We ran r2SCAN+rVV10 shifted to the HSE06 gap on C8H9BrO2 (Pnma, #62) and found that its refractive index for 589 nm light polarised parallel to the a-axis is 1.77, its refractive index n_b at 589 nm is 1.89 and its refractive index n_c at 589 nm is 1.77.

When Fe2HBr6 (P-1, #2) is calculated with r2SCAN+U+rVV10 shifted to the HSE06 gap, the principal refractive index at 589 nm (axis close to the bc-plane normal) is 2.11, the refractive index at 589 nm for light polarized at 29° to b is 2.16 and the refractive index at 24° from [001] at a wavelength of 589 nm is 2.38.

When PbAc2Br2 (R-3m, #166) is calculated with r2SCAN shifted to the HSE06 gap+SOC, the refractive index for 589 nm light polarised normal to the c axis is 2.23 and the refractive index n_c at 589 nm is 3.26.

When Rb2Y2HfS6 (C2/m, #12) is calculated with r2SCAN+rVV10 shifted to the HSE06 gap, the refractive index at 589 nm normal to the ab plane is 2.19, the refractive index for 589 nm light polarised parallel to the a-axis is 2.36 and the refractive index n_b at 589 nm is 2.37.

When MgWO4 (C2/c) is calculated with r2SCAN+rVV10 shifted to the HSE06 gap, the refractive index n_b at 589 nm is 1.97, the refractive index at 589 nm approximately along c* is 2.00 and the refractive index at 589 nm in a direction 9° from the a axis is 2.16. Measurements on MgWO4 (P2/c) find a refractive index of 2.0478 (at 633 nm, middle principal value, prism coupler).

When C10H10Cl2N2 (P-1, #2) is calculated with r2SCAN+rVV10 shifted to the HSE06 gap, the refractive index at 35° from [001] at a wavelength of 589 nm is 1.54, the refractive index at 589 nm in a direction 27° from the a axis is 1.85 and the refractive index n_b at 589 nm is 2.02.

When trizinc divanadate (C2/c, #15) is calculated with r2SCAN shifted to the HSE06 gap, the refractive index at 589 nm in a direction 13° from the a axis is 2.07, the refractive index at 33° from [001] at a wavelength of 589 nm is 2.09 and the refractive index n_b at 589 nm is 2.14.

When ordered Rb0.25K0.75TlCl2 (R-3m, #166) is calculated with r2SCAN+rVV10 shifted to the HSE06 gap, the refractive index for 589 nm light polarised normal to the c axis is 1.84 and the refractive index n_c at 589 nm is 1.85.

When KIrAsO6 (P312, #149) is calculated with r2SCAN shifted to the HSE06 gap, the refractive index for 589 nm light polarised normal to the c axis is 2.59 and the refractive index n_c at 589 nm is 2.11.

We ran r2SCAN shifted to the HSE06 gap on Cu2ZrTe2S (C2/m, #12) and found that its refractive index n_b at 589 nm is 3.59, its refractive index at 589 nm in a direction 32° from the a axis is 3.80 and its refractive index at 23° from [001] at a wavelength of 589 nm is 4.20.

When niobium(V) bromide (P-1, #2) is calculated with r2SCAN+rVV10 shifted to the HSE06 gap, the refractive index at 43° from [001] at a wavelength of 589 nm is 2.55, the refractive index at 589 nm in a direction 51° from the a axis is 2.70 and the refractive index at 589 nm for light polarized at 29° to b is 3.03.

When KBaOF (R3m) is calculated with r2SCAN shifted to the HSE06 gap, the refractive index for 589 nm light polarised normal to the c axis is 1.71 and the refractive index n_c at 589 nm is 1.65.